formula; symmetry; system; functional; remark; result; measured
YSeBr; Pmmn; -; an estimate of Ce³⁺'s light (r²SCAN+U ΔSCF and a learned potential's force constants, scaled to measurement); -; estimated energy of Ce³⁺'s 5d-4f emission 2.72 eV; -
Li3YNi8; R3m; -; r2SCAN; -; "density 6.29 g/cm³; energy above competing phases 28 meV/atom; cohesive energy 3.96 eV/atom; states at Fermi level 0.56 per eV per atom"; -
Hf6N(11-22) slab; P-31c; -; r2SCAN; -; surface energy 2.0 J/m2; -
HfZr7; Immm; -; r2SCAN; -; net moment 0.0 μB/atom; -
CuZn(OH)3Cl; P21/m; -; r²SCAN+U+rVV10; -; net moment 0.0 μB/atom; -
ilmenite-type MgGeO3; R-3; -; PBE0; -; volume 10 Å³/atom; volume 9.67 Å³/atom (diffraction)
Sr3Ag2Sn3(0 2 1) slab; Cmcm; -; r²SCAN+rVV10; -; surface energy 0.8 J/m2; -
B-type Gd2Si2O7; -; neutral missing O atom (VO); r2SCAN; -; change of the net moment by a vacancy 0.00 μB; -
Ca12Fe4GaAl3Zr8Si4O48; C2; -; r²SCAN+U; -; "density 4.13 g/cm³; energy above competing phases -4 meV/atom"; -
Ho5Tl3(1 1 4) slab; I4/mcm; -; r2SCAN; -; surface energy 1.1 J/m2; -
Ag8Hg16AuIn7Se32; P1; -; r²SCAN+rVV10; -; net moment 0.0 μB/atom; -
InGa7(BF4)8; I-42m; -; r2SCAN; -; net moment 0.0 μB/atom; -
SiSeS; P21/c; -; G0W0 with spin-orbit coupling; -; calculated band gap 4.2 eV; -
Ta2Mn3Ir(10-10) slab; P63/mmc; slab: large; RPBE; -; "adsorption energy of H by RPBE -0.78 eV; adsorption energy of S by RPBE -3.16 eV; adsorption energy of H less that of S by RPBE 2.38 eV"; -
CsAuTe; Pmma; -; G0W0@r²SCAN (with r²SCAN's spin-orbit coupling added); -; "calculated least direct gap by G0W0 with spin-orbit coupling 2.27 eV; calculated excess of the least direct gap over the band gap by G0W0 with spin-orbit coupling 0.00 eV"; -
Ba2SiTe4; P21/m; -; HSE06; -; "calculated least direct gap 1.91 eV; calculated band gap with spin-orbit coupling 1.67 eV"; -
Li2Ga2TeS3; C2; (20-1) surface; r²SCAN+rVV10; -; surface energy 0.6 J/m2; -
AgAl3As2Te2; P-4m2; -; DD-RSH-CAM with spin-orbit coupling; -; calculated band gap 1.7 eV; -
LiBiBr4; C2/m; -; r2SCAN; -; "density 4.66 g/cm³; energy above competing phases 21 meV/atom; cohesive energy 2.65 eV/atom"; -
Pr3Al4Si6; P-3m1; -; r2SCAN; 4f moments left out; net moment 0.0 μB/atom; -
chalcopyrite ZnSiAs2; -; -; r2SCAN; -; "density 4.71 g/cm³; energy above competing phases -107 meV/atom; cohesive energy 3.24 eV/atom"; density 4.7 g/cm³ (chalcopyrite)
RbTl3O5; Pnma; -; r2SCAN; -; bulk modulus 61 GPa; -
alpha-MnMoO4-type CrVO4; C2/m; neutral missing O atom (Va_O); r²SCAN+U; -; change of the net moment by a vacancy 2 μB; -
EuInN; Cmcm; -; r2SCAN; -; "largest atomic moment 6.57 μB; magnetisation 1.42 T; size of the spin polarisation at Fermi level 79 %; lead of parallel spins over the best other order 22 meV per magnetic atom"; -